{"compound": "skippenite (Bi2Se2Te)", "method": "PBE+D3(BJ)", "formation energy per atom [eV per atom]": -0.31, "measured": "formation enthalpy -128 kJ/mol"}
{"compound": "GaInS2", "space_group": "P-3m1, #164", "system": "two-dimensional structure, layer count 2", "method": "PBE+D3", "EA [eV]": 4.36}
{"compound": "Co5FeGa2Ti4", "space_group": "Amm2, #38", "method": "DFT-PBE", "calculated density [g/cm³]": 7.281, "mean nearest-neighbour distance [Å]": 2.457, "lattice parameter along the a axis [Å]": 7.610, "b [Å]": 4.881, "lattice parameter c [Å]": 8.368, "average bond length from Fe to its 12 closest atoms [Å]": 2.617}
{"compound": "Mo2SSe3", "space_group": "Imm2, #44", "system": "neutral V_Mo center (next to 4 S and 2 Se), 24-atom host supercell, chemical potentials taken from the elemental phases", "method": "DFT-r2SCAN", "remark": "doubtful: it includes the strain energy of another functional's geometry", "energy of formation [eV]": 6.28}
{"compound": "half-Heusler TiNiSn", "space_group": "F-43m", "method": "DFT-PBEsol", "lattice parameter along the a axis [Å]": 5.869, "measured": "a = 5.931 Å (half-Heusler, synchrotron powder XRD)"}
{"compound": "Nb4TaC3N2", "space_group": "Amm2", "method": "DFT (LDA)", "remark": "doubtful: it includes the strain energy of another functional's geometry", "formation energy per atom [eV per atom]": -0.77}
{"compound": "Co3Ni3SSn4Te3", "space_group": "Cm, #8", "method": "DFT-r2SCAN", "remark": "doubtful: it relaxed to a cell whose proportions differ from the given one's by over 8%", "volume [Å3/atom]": 19.4}
{"compound": "BiSb3Se6", "system": "two-dimensional structure", "method": "DFT-PBE", "EA [eV]": 4.87}